Task: estimate the PBEsol result for In8N2As4BiSb [Cm].
Answer: density of states within about 0.4 eV of the Fermi energy 0.177 states/eV per atom and mixing energy relative to In4NAs2Sb and In4NAs2Bi in the P3m1 structure 0.672 meV/atom

Task: estimate the r²SCAN+rVV10 result for neutral V_Pd in tetragonal Zr3PdZn2 [P4/mmm, no. 123] (24-atom supercell).
Answer: density of states within about 0.4 eV of the Fermi energy 0.762 states/eV per atom

In the lab, H2PbAlO2F3 (P-1) shows a = 6.27, b = 6.821, c = 5.057 Å (X-ray diffraction, on the paper's own axes).
Task: estimate the HSE06 result for H2PbAlO2F3 [P-1].
Answer: lattice parameter a 5.045 Å, cell length b 6.405 Å and c-axis length 6.849 Å

Q: What does HSE06 give for W_Pa in tetragonal protactinium diphosphide [P4/nmm, no. 129] (1/8 substitution)?
A: The density of states within about 0.4 eV of the Fermi energy is 0.451 states/eV per atom.

Q: What does PET-OMAD-S (machine-learned potential) give for tetragonal Pd2Ag2Al [I4/mmm, no. 139]?
A: The Voigt–Reuss–Hill shear modulus is 49.00 GPa, the VRH Young's modulus is 131.5 GPa, the C11 is 200.0 GPa, the C12 is 94.02 GPa, the C13 is 122.5 GPa and the C33 is 169.2 GPa.

Q: What does r²SCAN+rVV10 give for the (010) surface of Co6GaAl5 [Cmmm] (6.0 Å film)?
A: The E_vac − EF is 5.0 eV.

Q: What does r²SCAN+SOC give for a (010) slab of monoclinic MgAg2SiSSe3 [Cm, no. 8] (8.1 Å thick film) (remark: doubtful: it includes the strain energy of another functional's geometry)?
A: The surface energy σ is 0.5 J m⁻².

Q: What does r2SCAN give for orthorhombic TiAuAlGa [Pmmm, no. 47]?
A: The mean atomic volume is 16 A^3/atom.

Task: estimate the WC result for Y18AgPd11Cu6 [P31m].
Answer: density of states within about 0.4 eV of the Fermi energy 0.699 states/eV per atom

Task: estimate the PBEsol result for a (001) slab of orthorhombic UMoC2 [Pnma, no. 62] (16.5 Å thick film).
Answer: surface energy σ 3.3 J m⁻²

Task: estimate the SevenNet-0 (machine-learned potential) result for a (101) slab of tetragonal Th2Ge [I4/mcm, no. 140] (11.6 Å thick film).
Answer: surface energy σ 1.0 J m⁻²

Task: estimate the PBEsol result for monoclinic Hg3Zn2S5 [Cm, no. 8] (remark: doubtful: the gap is so narrow that the bands may be inverted).
Answer: electron effective mass m* 0.04 m0